DFT results

| crystal | space group | system | experiment | functional | remark | result |
|---|---|---|---|---|---|---|
| Sn$_{3}$Ge$_{5}$ | P3m1 | uniaxial strain ε = -1% along [1$\bar{1}$00] | - | PBE | - | unit-cell edge length a 4.278 Å; lattice parameter c 28.30 Å; theoretical density 5.290 g/cm³; ⟨d$_{NN}$⟩ 2.587 Å; min. Sn–1NN distance 2.646 Å; maximum distance from Sn to its first-shell neighbors 2.858 Å |
| Ag6AsPO8 | P23 | at 16 GPa | - | PBEsol | - | unit-cell edge length a 5.803 Å; theoretical density 7.488 g/cm³; ⟨d$_{NN}$⟩ 1.845 Å; min. P–1NN distance 1.546 Å; maximum distance from P to its first-shell neighbors 1.546 Å; volume change -11.52 % |
| CuCdInO$_{3}$ | P3m1 | at p = 15 GPa | - | r2SCAN | - | unit-cell edge length a 3.242 Å; lattice parameter c 7.407 Å; theoretical density 8.345 g/cm³; ⟨d$_{NN}$⟩ 2.160 Å; min. O–1NN distance 2.092 Å; maximum distance from O to its first-shell neighbors 2.416 Å |
| tetragonal rutile SnO$_{2}$ | - | -1% equibiaxial strain in (001) | unstrained SnO2 (P42/mnm): density 6.99 g/cm³; unstrained SnO2 (tetragonal, P42/mnm): a = 4.737, c = 3.185 Å | PBE | - | unit-cell edge length a 4.784 Å; lattice parameter c 3.266 Å; theoretical density 6.698 g/cm³; ⟨d$_{NN}$⟩ 2.074 Å; min. O–1NN distance 2.074 Å; maximum distance from O to its first-shell neighbors 2.093 Å |
| Dy4Fe3C5 | C2/m | - | - | PBE | - | unit-cell edge length a 11.17 Å; unit-cell parameter b 3.726 Å; lattice parameter c 9.483 Å; β angle of the conventional unit cell 114.6 ° |
| YZrS2 | R-3m | at 6 GPa | - | PBE | - | unit-cell edge length a 3.744 Å; lattice parameter c 18.25 Å; theoretical density 5.492 g/cm³; ⟨d$_{NN}$⟩ 2.625 Å |
| HfZrSeS$_{3}$O$_{2}$ | - | freestanding sheet | - | PBE | - | unit-cell edge length a 3.528 Å; unit-cell parameter b 5.034 Å; ⟨d$_{NN}$⟩ 2.120 Å; geometric thickness (center to center of the outermost atoms) 6.273 Å; min. Se–1NN distance 1.914 Å; maximum distance from Se to its first-shell neighbors 1.914 Å |
| Cd$_{6}$S$_{3}$Se$_{2}$Te | Cm | - | - | PBEsol | - | unit-cell edge length a 15.74 Å; unit-cell parameter b 4.268 Å; lattice parameter c 10.14 Å; theoretical density 5.340 g/cm³; ⟨d$_{NN}$⟩ 2.569 Å; β angle of the conventional unit cell 105.4 ° |
| VMo$_{2}$NbO$_{8}$ | Pmmm | at p = 3 GPa | - | r2SCAN | doubtful | unit-cell edge length a 2.785 Å; unit-cell parameter b 6.776 Å; lattice parameter c 6.851 Å; theoretical density 5.955 g/cm³; ⟨d$_{NN}$⟩ 1.958 Å; min. V–1NN distance 1.950 Å |
| WAg | Cmmm | - | - | PBE | - | unit-cell edge length a 2.995 Å; unit-cell parameter b 4.503 Å; lattice parameter c 4.994 Å; theoretical density 14.38 g/cm³; ⟨d$_{NN}$⟩ 2.704 Å |
| Ti$_{8}$CN$_{3}$ | C222 | at p = 8 GPa | - | PBEsol | - | unit-cell edge length a 5.778 Å; unit-cell parameter b 8.635 Å; lattice parameter c 5.780 Å; theoretical density 5.032 g/cm³; ⟨d$_{NN}$⟩ 2.025 Å; min. C–1NN distance 2.040 Å |
| ZnGeN$_{2}$ | P2$_{1}$/c | uniaxial strain ε = +1% along [100] | - | PBE | - | unit-cell edge length a 5.610 Å; unit-cell parameter b 6.432 Å; lattice parameter c 5.520 Å; theoretical density 5.537 g/cm³; ⟨d$_{NN}$⟩ 1.911 Å; min. Zn–1NN distance 2.006 Å |
| HgZn$_{3}$S$_{3}$Se | P3m1 | - | - | PBEsol | - | unit-cell edge length a 3.907 Å; lattice parameter c 12.96 Å; theoretical density 5.545 g/cm³; ⟨d$_{NN}$⟩ 2.362 Å |
| Li$_{3}$VF$_{7}$ | R3m | - | - | PBE+U | - | unit-cell edge length a 6.118 Å; lattice parameter c 13.63 Å |
| Y2FeSi2 | C2/m | - | - | PBE | - | unit-cell edge length a 10.53 Å; unit-cell parameter b 4.135 Å; lattice parameter c 9.979 Å; β angle of the conventional unit cell 119.4 ° |
| InAl$_{4}$P$_{5}$ | R3m | uniaxial strain ε = +1% along [0001] | - | PBEsol | - | unit-cell edge length a 3.916 Å; lattice parameter c 48.59 Å; theoretical density 2.915 g/cm³; ⟨d$_{NN}$⟩ 2.389 Å; min. In–1NN distance 2.479 Å; maximum distance from In to its first-shell neighbors 2.551 Å |
| Mn2PtPd5 | P4/mmm | -0.8% biaxial strain in the (110) plane | - | PBEsol | - | unit-cell edge length a 3.847 Å; lattice parameter c 7.660 Å; theoretical density 12.26 g/cm³; ⟨d$_{NN}$⟩ 2.699 Å; min. Pt–1NN distance 2.699 Å; maximum distance from Pt to its first-shell neighbors 2.741 Å |
| Hf$_{9}$MoCr$_{3}$Mn | P6$_{3}$/mmc | - | - | PBE | - | unit-cell edge length a 8.577 Å; lattice parameter c 8.186 Å |
| K$_{6}$ZnSe$_{4}$ | P6$_{3}$mc | - | - | r2SCAN | - | unit-cell edge length a 10.19 Å; lattice parameter c 7.901 Å; theoretical density 2.878 g/cm³; ⟨d$_{NN}$⟩ 2.942 Å; min. Se–1NN distance 2.534 Å; maximum distance from Se to its first-shell neighbors 2.537 Å |
| Fe$_{3}$GeS$_{4}$O | P$\bar{6}$m2 | - | - | PBE | - | unit-cell edge length a 7.038 Å; lattice parameter c 3.575 Å; theoretical density 4.162 g/cm³; ⟨d$_{NN}$⟩ 2.223 Å; min. S–1NN distance 2.298 Å; maximum distance from S to its first-shell neighbors 2.484 Å |
| W2C | P-31m | - | a = 5.19, c = 4.724 Å (neutron powder diffraction); W2C (hexagonal): density 17.15 g/cm³ (X-ray) | r2SCAN | - | unit-cell edge length a 5.234 Å; lattice parameter c 4.750 Å; theoretical density 16.79 g/cm³; ⟨d$_{NN}$⟩ 2.103 Å; min. W–1NN distance 2.098 Å; maximum distance from W to its first-shell neighbors 2.120 Å |
| Ba2HfZrO6 | P4/mmm | - | - | PBEsol | - | unit-cell edge length a 4.172 Å; lattice parameter c 8.347 Å; theoretical density 7.319 g/cm³; ⟨d$_{NN}$⟩ 2.254 Å; min. Hf–1NN distance 2.072 Å; maximum distance from Hf to its first-shell neighbors 2.086 Å |
| GeCSi$_{10}$ | Cm | - | - | PBE | - | unit-cell edge length a 16.37 Å; unit-cell parameter b 3.780 Å; lattice parameter c 7.534 Å; theoretical density 2.676 g/cm³; ⟨d$_{NN}$⟩ 2.219 Å; β angle of the conventional unit cell 103.3 ° |
| Hf$_{2}$AuAl$_{3}$ | R$\bar{3}$m | +1.2% equibiaxial strain in (11$\bar{2}$0) | - | LDA | - | unit-cell edge length a 5.280 Å; lattice parameter c 12.73 Å; theoretical density 10.39 g/cm³; ⟨d$_{NN}$⟩ 2.750 Å; min. Hf–1NN distance 3.037 Å; maximum distance from Hf to its first-shell neighbors 3.265 Å |